First-principles data

We ran DFT-PBEsol on SrAu2O2 (I41/amd) and found that its directional harmonic mean hole mass ⟨1/mh*⟩⁻¹ is 0.268 m0.

When cupric oxide (P42/mmc) (ε_[100] = -0.8%, uniaxial) is calculated with PET-MAD-S 1.6 (machine-learned potential) (remark: without LO-TO splitting), the top zone-centre optical mode is 544 1/cm. Measurements on unstrained CuO (monoclinic tenorite, C2/c) find a highest zone-centre phonon of 633.5 cm⁻¹ (powder, in situ Raman).

We ran DFT (LDA) on ordered Ge0.25Sn0.75 (I-42d) and found that its frequency of the lowest Γ-point optical mode (negative values denote imaginary frequencies) is 47.85 1/cm.

When Ba2CuZnSn2 (P-6m2) is calculated with DFT (r2SCAN) (remark: doubtful), the c-axis Drude plasma frequency is 0.313 eV and the product of resistivity and electron mean free path along the c direction is 2309 10⁻¹⁶ Ω m².

We ran DFT-PBEsol on V3Nb (P4/mmm) (using the V3W cell parameters) and found that its basal-plane resistivity due to electron-phonon scattering at 300 K is 29.82 μΩ·cm, its e-ph resistivity at 300 K (I ∥ c) is 28.06 μΩ·cm, its electron-phonon coupling strength λ is 1.626 and its mean free path le of conduction electrons at 300 K is 1.504 nm.

When Fe2Pt (Cmmm) (on the lattice of Fe2Co) is calculated with DFT-PBEsol, the calculated bandgap is 0.00 eV.

When lithium hafnium chloride (R-3) (ε_[11-20] = -2%, uniaxial) is calculated with r²SCAN+rVV10, the calculated bandgap is 4.51 eV.

When GaTaO4 (Cmmm) is calculated with optB88-vdW, the calculated bandgap is 1.96 eV. Experimentally, GaTaO4 (P2/c) has a band gap of 4.61 eV (powder, diffuse reflectance).

When GaAl2N3 (P4/nmm) (+2.4% biaxial strain in the (110) plane) is calculated with DFT-PBEsol, the strain energy is 12.04 meV atom⁻¹ and the average of the two in-plane principal stresses (tension taken as positive) is 8.882 GPa.

When Y2ZrAs3 (I4/mmm) is calculated with DFT-PBEsol, the formation energy from the elements is -1.43 eV/atom.

We ran DFT-PBEsol on ScTiB4 (P6/mmm) (1/1 superlattice) and found that its basal-plane resistivity due to electron-phonon scattering at 300 K is 6.089 μΩ·cm, its electron-phonon coupling strength λ is 0.231 and its mean free path le of conduction electrons at 300 K is 18.43 nm.

We ran SG4 on Sn3Si5GeC3 (Cm) and found that its formation energy from the elements is 0.39 eV/atom.